CdZn3Be2Se2Te4 (space group C2, #5), -2% uniaxial strain along [100]; HSE06 hybrid DFT; calculated smallest direct gap 2.120 eV; energy relative to the unstrained cell 1.606 meV/atom; uniaxial stress, positive in tension -0.982 GPa
ordered Ge0.25Si0.75O2 (space group Cmmm, #65); r2SCAN meta-GGA; calculated smallest direct gap 4.832 eV
HfS3 (space group P2_1/m, #11), +3.6% shear strain between [100] and [010]; r2SCAN+D3(BJ); calculated smallest direct gap 1.380 eV [lab value: HfS3 (monoclinic ZrSe3-type, P21/m): smallest direct gap 2.3 eV (nanostructure, UV-vis-NIR absorption)]
Hg2Cd3SSe4 (space group R3m, #160); r2SCAN meta-GGA (remark: doubtful: the gap is so narrow that the bands may be crossed or inverted); calculated smallest direct gap 0.109 eV